Simulation summary

formula	symmetry	case	functional	result	experiment
rhombohedral Ru<sub>3</sub>Ir<sub>2</sub>Ni<sub>2</sub>	R-3m	(10-10) biaxial strain, ε = -1%	PBEsol	density of states N(E) averaged over approximately E<sub>F</sub> ± 0.2 eV 1.234 states/eV per atom; energy relative to the unstrained structure 5.217 meV/atom; direction-averaged in-plane stress σ<sub>ip</sub> (positive for tension) -6.608 GPa	-
cubic Cu<sub>4</sub>N	Pm-3m	keeping the Co<sub>4</sub>N lattice	r2SCAN+SOC	density of states N(E) averaged over approximately E<sub>F</sub> ± 0.2 eV 0.294 states/eV per atom	-
monoclinic In<sub>3</sub>Y<sub>4</sub>Fe<sub>2</sub>	P2/m	-	r²SCAN	bulk elastic modulus 62 GPa	-
tetragonal AuIn<sub>3</sub>P<sub>2</sub>Te<sub>2</sub>	P-4m2	-	CAM-B3LYP	calculated smallest valence-to-conduction band gap at the same k-point 2.679 eV	-
orthorhombic Ag<sub>5</sub>Al<sub>4</sub>	Immm	-	LDA	density of states N(E) averaged over approximately E<sub>F</sub> ± 0.2 eV 0.370 states/eV per atom	-
tetragonal TaNbMo<sub>8</sub>	P4/m	-	PBEsol	atomic volume 15.7 Å^3/atom	-
MgZnSe2	R3m	-	SCAN	calculated smallest valence-to-conduction band gap at the same k-point 2.112 eV	-
monoclinic C<sub>4</sub>H<sub>21</sub>NO<sub>6</sub>	P2<sub>1</sub>/m	at p = 2 GPa	r2SCAN+D3(BJ)	unit-cell parameter c 8.232 Å; theoretical density 1.357 g cm⁻³; mean nearest-neighbour (NN) spacing 1.032 Å; shortest O–neighbor distance in the first coordination shell 0.986 Å; longest center-to-vertex distance in the O coordination polyhedron 1.042 Å	C4H21NO6 (P21/m): a = 7.735, b = 8.094, c = 8.698 Å (single crystal, 100 K, single-crystal X-ray diffraction, on the paper's own axes)
27H-SiC	-	+0.5% uniaxial deformation along [11-20]	r²SCAN	energy relative to the unstrained structure 0.396 meV/atom; σ<sub>uniaxial</sub> (tensile > 0) 2.455 GPa	-
TaCo2Al5	I4/mmm	at 1.5 GPa	PBEsol	density of states N(E) averaged over approximately E<sub>F</sub> ± 0.2 eV 0.207 states/eV per atom	-
rhombohedral Y<sub>5</sub>Lu<sub>3</sub>Sb<sub>8</sub>	R-3m	-	MACE-MPA-0 (machine-learned potential)	single-crystal elastic constant C44 48.85 GPa; Poisson's ratio from the Hill-averaged bulk and shear moduli 0.251; longitudinal sound velocity v<sub>l</sub> (polycrystalline) 3.944 km/s; polycrystalline transverse sound velocity 2.275 km/s; Debye temperature Θ<sub>D</sub> from the average sound velocity 243.7 K	-
tetragonal MgScIn<sub>6</sub>	P4/mmm	-	r²SCAN	theoretical density 6.716 g cm⁻³; mean nearest-neighbour (NN) spacing 3.208 Å; lattice parameter a 6.438 Å; unit-cell parameter c 4.523 Å; average distance from the In site to its 12 nearest neighbors 3.212 Å	-